How well do first-principles methods describe NdNi4B (P6/mmm)?

Lattice constant c. Experiment gives 6.941 Å (298 K). Calculations give 6.978 Å with PBE.

Lattice constant a. Measurements give 5.043 Å (diffraction) and 5.054 Å (298 K). Calculations give 5.049 Å with PBE.

Volume. Measurements give 12.74 Å³/atom (diffraction). Calculations give 12.84 Å³/atom with PBE and 12.59 Å³/atom with r²SCAN.